Calculated properties

When ScCu₃O₆ [Cmmm, orthorhombic] is calculated with r2SCAN+U, the formation enthalpy is -1.35 eV/atom.

We ran r2SCAN+D4 on Li2HgGaGeSb [P3m1] and found that its formation enthalpy is -0.27 eV/atom.

We ran DFT-r2SCAN on Y₃Si₆N₁₁ [P4bm, tetragonal] and found that its volume per atom is 11.9 Å3/atom.

When Mn₄Nb₃ZrSi₄ [Pm, monoclinic] is calculated with DFT-r2SCAN (remark: the magnetic order is undecided), the maximum local magnetic moment is 2.91 μ_B, the saturation magnetisation μ_0M_s is 0.00 T, the absolute spin polarisation at the Fermi level is 0.00 % and the energy gain of the FM state over the most stable alternative spin configuration is -2 meV per magnetic atom.

When Ti₃Hf₄Li₆Na₆S₁₈ [P1̄, triclinic] is calculated with DFT-r2SCAN, the modulus of elasticity in shear is 33 GPa and the Young modulus is 81 GPa.

When BaYO₄B [P3₁21, trigonal] is calculated with DFT-r2SCAN, the magnetic moment per atom is 0.00 Bohr magnetons per atom.

When Ti₂O₃ (titanium(III) oxide) [Fddd, orthorhombic] is calculated with DFT-r2SCAN (remark: the magnetic order is undecided), the magnetic moment per atom is 0.13 Bohr magnetons per atom.

When CrInO₄ [Cmcm, orthorhombic] (double counting: following, bands: r2scan, kelvin: 600) is calculated with r2SCAN+DMFT at 600 K, the magnetic-ion contribution to the states at the poorer edge of that gap is 0.00 %.

When Nb₃CaO₆(101) [Immm, orthorhombic] is calculated with DFT-r2SCAN, the ionization potential is 3.22 eV.

We ran r2SCAN+rVV10 on Zn₃Sb₂As₄ [P4₃2₁2, tetragonal] and found that its D_calc is 5.35 g/cm3, its E_hull (compound itself excluded from the hull) is 14 meV per atom and its cohesive energy is 2.68 eV/atom.

When Ni₃FeGe₄(111) [Pm, monoclinic] is calculated with DFT-r2SCAN, the surface formation energy is 1.41 J m-2.

We ran r2SCAN+U on NiPdCl4 [P2/m] and found that its modulus of elasticity in shear is 11 GPa and its Young modulus is 28 GPa.

We ran DFT-r2SCAN on CuCrS₂ (copper chromium disulfide) [R3m, rhombohedral] and found that its volume per atom is 16.3 Å3/atom. In the lab, it shows a volume of 16.20 Å³/atom (4 K, diffraction).

We ran DFT-PBEsol on YNb3C3 [P1] and found that its volume per atom is 13.6 Å3/atom.

When Co3AsO6 [R3] is calculated with r2SCAN+U, the magnetic moment per atom is 0.00 Bohr magnetons per atom.

We ran DFT-r2SCAN on Bi₂Cd₂AgNa₃O(001) [Immm, orthorhombic] and found that its surface formation energy is 0.40 J m-2.